Computed values

PBE0@PBE gives rock-salt sodium fluoride a computed bandgap energy of 9.02 eV. As measured, NaF (Fm-3m) has a band gap of 11.6 eV (NaCl structure). HSE06@PBE gives GeSiO$_{4}$ (F$\bar{4}$3m) a computed bandgap energy of 6.23 eV. HSE06@PBE gives Zr$_{2}$SrBaO$_{6}$ (P4/mmm) a computed bandgap energy of 5.12 eV. GW (G0W0 from PBEsol) predicts that Al$_{3}$InN$_{4}$ (P3m1) has a computed bandgap energy of 2.46 eV. PBE0@PBE gives In$_{2}$BP$_{2}$As (Imm2) a computed bandgap energy of 1.58 eV. PBEsol0 gives high-temperature clinoenstatite (MgSiO3) (C2/c) (+2% uniaxial strain along [001]) a computed bandgap energy of 6.83 eV. When unstrained MgSiO3 (enstatite, Pbca) is measured, the band gap is 8.8 eV (300 K, normal-incidence specular reflectance). MS2 predicts that HfMoTi2O8 (Cmm2) has a computed bandgap energy of 0.00 eV. PBE predicts that NaLiAg2In4S8 (C2) (+3% biaxial strain in the (001) plane) has a computed bandgap energy of 1.11 eV. PBE predicts that AlInO$_{3}$ (R3c) (under biaxial strain of +1% in the (10$\bar{1}$0) plane) has a computed bandgap energy of 2.21 eV. r²SCAN gives MnCuO$_{2}$ (C2/m) (shear strain of +5.4% between the [001] and [010] directions) (remark: not the ground state) a computed bandgap energy of 0.21 eV. PBE0@PBE gives an isolated sheet of gallium selenide (biaxially strained in plane by +0.8%) a computed bandgap energy of 3.45 eV. PBEsol predicts that AlGa$_{2}$N$_{3}$ (C2/c) has a computed bandgap energy of 1.45 eV. In the lab, AlGa2N3 (alloy, P63mc) shows a band gap of 4.09 eV (film, photoluminescence peak). HSE06@PBE predicts that GaInO$_{3}$ (R$\bar{3}$) (ε$_{biax}$ = +1% in the (0001) plane, all other strains zero) has a computed bandgap energy of 3.09 eV. Experiment gives unstrained GaInO3 (β-Ga2O3 type, C2/m) a band gap of 3.3 eV (approximate). r²SCAN predicts that AlYSc$_{2}$N$_{4}$ (Cm) (cell parameters taken from Sc$_{2}$InAlN$_{4}$) has a computed bandgap energy of 0.67 eV. HSE06 gives AlScYN$_{3}$ (P3m1) a computed bandgap energy of 1.25 eV. HSE06+D4 gives 3R-silver indium oxide a computed bandgap energy of 1.63 eV. Experimentally, AgInO2 (R-3m) has a band gap of 1.92 eV (α, delafossite). HSE06@PBE gives HfSnS4 (P-3m1) a computed bandgap energy of 1.84 eV. PBEsol predicts that TiZr$_{2}$Pb$_{3}$O$_{9}$ (Pm) (under biaxial strain of +1% in the (001) plane) has a computed bandgap energy of 2.42 eV. PBE predicts that Zr$_{3}$HfS$_{8}$ (P$\bar{4}$m2) has a computed bandgap energy of 0.83 eV. PBE gives Ga2SiO5 (Pnnm) (-0.5% biaxial strain in the (010) plane) a computed bandgap energy of 3.23 eV. r²SCAN predicts that molybdenum (Fm$\bar{3}$m) has a computed bandgap energy of 0.00 eV. Experiment gives Mo (phase not stated) a band gap of 0 eV (a metal, no gap). r2SCAN+rVV10 predicts that Fe$_{3}$Mo$_{3}$N (Fd$\bar{3}$m) (under uniaxial strain of -3% in the [110] direction) (remark: not the ground state) has a computed bandgap energy of 0.00 eV. PBEsol predicts that AlHf$_{6}$BSb (P$\bar{6}$) has a computed bandgap energy of 0.00 eV. PBE predicts that ScBN$_{2}$ (P3m1) (P = 4 GPa) has a computed bandgap energy of 2.04 eV.